Computed values

compound & space group & case & theory & remark & top zone-centre optical mode [cm⁻¹] & expt. \\
\hline
MgZn3S2Se2 & P3m1 & -2.25% uniaxial strain along [0001], other dimensions held & PBE & without LO-TO splitting & 379 & - \\
purple plague (AuAl$_{2}$) & Fm-3m, no. 225 & [111] axis strained by +1%, remaining dimensions unchanged & optB88-vdW & without LO-TO splitting & 244 & - \\
hexagonal MoSSe & P6$_{3}$mc, no. 186 & - & MACE-MPA-0+D3(BJ) (machine-learned potential) & without LO-TO splitting & 433 & MoSSe (Janus 2H-type monolayer, P3m1): highest zone-centre phonon = 441 cm⁻¹ (monolayer, 298 K, Raman) \\
rhombohedral LaBiAl$_{2}$O$_{6}$ & R32, no. 155 & - & MACE-MPA-0+D3(BJ) (machine-learned potential) & without LO-TO splitting & 734 & - \\
rhombohedral DyTlSeTe & R3m, no. 160 & - & MACE-MPA-0 (machine-learned potential) & without LO-TO splitting & 141 & - \\
tetragonal PbTiO$_{3}$ & - & biaxially strained by -1.2% in the (001) plane & PBEsol & without LO-TO splitting & 698 & unstrained PbTiO3 (tetragonal, P4mm): highest zone-centre phonon = 794 cm⁻¹ (single crystal, A1(LO3) mode, Raman) \\
tetragonal InTe & I4/mcm, no. 140 & - & PBEsol & without LO-TO splitting & 181 & - \\
cubic perovskite PbSnO$_{3}$ & - & - & LAK & without LO-TO splitting & 662 & - \\